DFT results

TiSi3C4 in P-4m2 by PBEsol (remark: doubtful) → static εr 14.7
Ga3P2As in I-4m2 by PBEsol → electron effective mass m* 0.09 m_0
Y4Bi3As in Pm-3m by PET-OMAD-S (machine-learned potential) → K0 63 GPa
TiWCN in P4/mmm by PBE → electronic DOS in a window of about ±0.2 eV centered on the Fermi energy 0.473 states/eV per atom
RbKTe in F-43m by PBEsol → signed birefringence (nε − nω) 0.000
NiAs-type RhTe by PBEsol → K0 145 GPa
CdAg2S2 in P-3m1 by PBEsol → G_Hill 10.71 GPa, VRH Young's modulus 30.79 GPa, stiffness matrix element C11 91.40 GPa, stiffness matrix element C12 87.19 GPa, stiffness matrix element C13 69.11 GPa, stiffness matrix element C33 107.9 GPa
delafossite CuInO2 in R-3m, at 1.5 GPa by PBE (remark: without LO-TO splitting) → highest-frequency Γ mode without LO–TO splitting 636 1/cm [lab value: CuInO2 (3-layer polytype, R-3m) at ambient pressure: highest zone-centre phonon 678 cm⁻¹ (powder, Raman)]
zinc blende MgSe by PBEsol on HSE06 bands+SOC → isotropically averaged electron mobility μe at 300 K 300.6 cm2/V·s, direction-averaged hole drift mobility at 300 K 14.61 cm2/V·s
ordered Ta0.5Nb0.5Si in P-6m2 by PET-MAD-S 1.6 (machine-learned potential) (remark: doubtful: the cell is unstable against strain in DFT) → stiffness matrix element C44 12.46 GPa, Poisson's ratio νH in the Hill approximation 0.339
AlB2-type ZrB2, pressure: 5 GPa by PBEsol → lattice parameter a 3.137 Å, c 3.483 Å, density ρ 6.311 g/cc, mean NN distance 2.045 Å, shortest bond length from B to its first coordination sphere 1.811 Å, largest B–ligand distance in the first coordination shell 1.811 Å [lab value: ZrB2 (hexagonal, P6/mmm) at ambient pressure: a = 3.169, c = 3.53 Å, density 6.09 g/cm³ (from X-rays)]
ordered Hg0.5Zn0.5Se0.5Te0.5 in R3m by LDA → K0 54 GPa
B2 ScAg in Pm-3m by PBEsol → V/N 19.4 Å3/atom [lab value: volume 19.86 Å³/atom (diffraction)]
antifluorite Rb2S by LDA → static εr 5.9
ordered In0.5Al0.5N in R3m, +1.5% (0001) biaxial strain by r2SCAN+rVV10 → directional harmonic mean hole mass ⟨1/mh*⟩⁻¹ 0.397 m_0
rock-salt SrS in Fm-3m, at 4 GPa by PBEsol → V/N 24.9 Å3/atom [lab value: SrS (Fm-3m) at ambient pressure: volume 27.27 Å³/atom (diffraction)]